Calculated properties

| compound | symmetry | system | method | remark | result | expt. |
|---|---|---|---|---|---|---|
| ilmenite sodium bismuthate | R-3 | - | DFT (PBEsol) | - | a 5.606 Å; length of lattice vector c 16.00 Å; ρ 6.403 g/cc; mean distance to the closest neighbouring atom 2.157 Å | a = 5.567, c = 15.989 Å (ilmenite, powder neutron diffraction), density 6.5 g/cm³ (given as relative density) |
| AuCu3-type ScGa<sub>3</sub> | - | - | SevenNet-0 (machine-learned potential) | - | average volume per atom 17.5 Å³ per atom | volume 17.17 Å³/atom (diffraction) |
| SnPtS4 | P2/m | at 2 GPa | PET-OMat-S+D3(BJ) (machine-learned potential) | - | average volume per atom 19.0 Å³ per atom | - |
| SrHfI2 | P-3m1 | - | PET-MAD-S 1.6 (machine-learned potential) | - | average volume per atom 29.6 Å³ per atom | - |
| MnCoNi<sub>2</sub> | Pmmm | [100] axis strained uniaxially by -1% | MEAM (force field) | - | average volume per atom 11.3 Å³ per atom | - |
| Pb<sub>3</sub>STe<sub>2</sub> | I4/mmm | - | DFT (r2SCAN) | - | electron band mass 0.20 mₑ | - |
| TiPt<sub>3</sub>S<sub>6</sub>Se<sub>2</sub> | P3m1 | biaxially strained by -1.2% in the (0001) plane | PBE+D3(BJ) | - | strain along the (0001) plane normal 1.911 % | - |
| gamma titanium aluminide | - | - | SCAN | - | average volume per atom 16.0 Å³ per atom | - |
| YGa3N4 | Pm | - | GW (G0W0 from PBE) | - | theoretical bandgap energy 1.95 eV | - |
| ordered Ge<sub>0.5</sub>Si<sub>2.5</sub>N<sub>4</sub> | Pm | +3% uniaxial deformation along [010], cell otherwise fixed | PBE0@PBE | - | theoretical bandgap energy 5.63 eV | - |
| Al<sub>2</sub>Rh | P4/mmm | - | DFT (PBEsol) | - | average volume per atom 16.6 Å³ per atom | - |
| Co2PtPd | Cmmm | -2% uniaxial strain along [001] | DFT (PBE) | - | a 5.366 Å; b 7.528 Å; length of lattice vector c 2.626 Å; ρ 13.13 g/cc; mean distance to the closest neighbouring atom 2.626 Å; shortest Pt nearest-neighbour distance 2.626 Å | - |
| AuZn<sub>3</sub> | Pm-3m | - | DFT (PBEsol) | without LO-TO splitting | maximum zone-center phonon frequency (no LO-TO splitting) 181 1/cm | - |
| GaSbSTe2 | - | sheet | DFT (PBE) | - | lowest zone-center optical phonon frequency (negative if imaginary) -37.04 1/cm | - |
| Mn<sub>3</sub>Ni<sub>2</sub>Si | Fd-3m | biaxially strained by +0.5% in the (001) plane | DFT (PBEsol) | - | density of states within about 0.4 eV of the Fermi energy 0.748 states/eV per atom; spin polarization near the Fermi level -23.91 %; maximum atom-resolved spin moment 3.237 Bohr magnetons; E<sub>strain</sub> 0.485 meV/atom; average of the two in-plane principal stresses (tension taken as positive) 1.469 GPa | - |
| Sr<sub>4</sub>Tm<sub>2</sub>Fe<sub>7</sub>O<sub>15</sub> | Cmmm | - | PBE+U | - | average volume per atom 13.6 Å³ per atom | - |
| GaTe | - | sheet | DFT (PBEsol) | - | ionization energy 5.34 eV | - |
| wurtzite gallium nitride | P6<sub>3</sub>mc | - | DFT-LDA | - | a 3.156 Å; length of lattice vector c 5.144 Å; ρ 6.268 g/cc; mean distance to the closest neighbouring atom 1.930 Å | a = 3.189, c = 5.185 Å (300 K), density 6.15 g/cm³ (wurtzite) |
| ordered Hf<sub>0.75</sub>Zr<sub>0.25</sub>O<sub>2</sub> | Pmm2 | [001] axis strained uniaxially by +1% | HSE06@PBE | - | theoretical min. direct gap 6.521 eV | - |
| ordered Hf<sub>0.5</sub>Ti<sub>0.5</sub>SSe | - | nanosheet, +1% equibiaxial in-plane strain | DFT (PBEsol) | doubtful | density of states within about 0.2 eV of the Fermi energy 0.106 states/eV per atom | - |
| stannite copper cadmium tin selenide | - | +3% biaxial (001) strain at constant perpendicular cell length | DFT (PBE) | doubtful | E<sub>strain</sub> 12.82 meV/atom; average of the two in-plane principal stresses (tension taken as positive) 3.112 GPa | - |
| Cd<sub>5</sub>ZnS<sub>5</sub>Se | P2 | - | r2SCAN+rVV10 | doubtful: it includes the strain energy of another functional's geometry | E<sub>form</sub> -0.82 eV per atom | - |
| Ti4Si3Ge | P2/m | - | DFT (r2SCAN) | - | a 4.320 Å; b 3.642 Å; length of lattice vector c 7.575 Å; ρ 4.862 g/cc; mean distance to the closest neighbouring atom 2.614 Å; conventional-cell β 93.45 ° | - |
| ordered Sn<sub>0.0625</sub>Ge<sub>0.5625</sub>Si<sub>0.375</sub> | P3m1 | - | DFT (PBE) | - | a 4.024 Å; length of lattice vector c 26.45 Å; ρ 4.213 g/cc; mean distance to the closest neighbouring atom 2.450 Å; shortest Sn nearest-neighbour distance 2.570 Å; distance from Sn to its farthest first-shell neighbor 2.627 Å | - |
| ordered Ba<sub>0.5</sub>Sr<sub>0.5</sub>HfO<sub>3</sub> | P4/mmm | P4/mmm-type order, 33% pairs of dissimilar atoms | SCAN | - | theoretical bandgap energy 4.08 eV | - |
| ordered HgS<sub>0.5</sub>Se<sub>0.5</sub> | P-4m2 | - | hybrid DFT (HSE06) | - | theoretical bandgap energy 0.00 eV | - |
| La<sub>2</sub>Y<sub>2</sub>N<sub>3</sub>F<sub>3</sub> | Pm | - | DFT (PBEsol) | - | E<sub>form</sub> -2.58 eV per atom | - |
| ScPb2TaO6 | Amm2 | +1% uniaxial strain along [001], other dimensions held | MACE-MPA-0 (machine-learned potential) | without LO-TO splitting | maximum zone-center phonon frequency (no LO-TO splitting) 707 1/cm | unstrained ScPb2TaO6 (Fm-3m): highest zone-centre phonon 830 cm⁻¹ (Raman scattering) |
| ordered CoNiSi<sub>0.75</sub>Ge<sub>0.25</sub> | Pm | [010] axis strained uniaxially by +2% | DFT (PBE) | - | density of states within about 0.4 eV of the Fermi energy 0.780 states/eV per atom; E<sub>strain</sub> 3.088 meV/atom; stress along the uniaxial loading direction (positive for tension) 4.427 GPa | - |
| Pb<sub>6</sub>TeS<sub>2</sub>Se<sub>3</sub> | Cm | - | DFT (PBEsol) | - | theoretical bandgap energy 0.00 eV | - |
| Sn<sub>2</sub>Si<sub>2</sub>Ge<sub>3</sub>C | Cm | - | DFT (r2SCAN) | - | density of states within about 0.2 eV of the Fermi energy 0.153 states/eV per atom | - |
| Ba<sub>10</sub>InAl<sub>10</sub>Bi | Pmm2 | - | DFT (r2SCAN) | - | density of states within about 0.4 eV of the Fermi energy 0.452 states/eV per atom | - |